Computed values

crystal; symmetry; functional; result; lab value
K2Cu2PTe; #59; r2SCAN+rVV10; "ρ 4.01 g/cc; energy relative to the most stable decomposition products 167 meV per atom; atomization energy per atom 3.19 eV atom⁻¹; density of states at the Fermi level 0.36 per eV per atom"; -
BaCN2; R3m; r²SCAN; "maximum phonon frequency ω_max at the Gamma point (no NAC) 2157 cm-1; absolute Raman efficiency of the dominant line in the 120–400 cm⁻¹ window 649.6 10⁻⁹ per cm and steradian; total Raman scattering efficiency in the 120–400 cm⁻¹ range (excluding LO modes) 1260.1 10⁻⁹ per cm and steradian; fraction of the full spectrum's integrated Raman intensity due to the strongest line from 120 to 400 cm⁻¹ 47 %"; BaCN2 (tetragonal, I4/mcm): highest zone-centre phonon = 1960 cm⁻¹ (powder, FT-IR)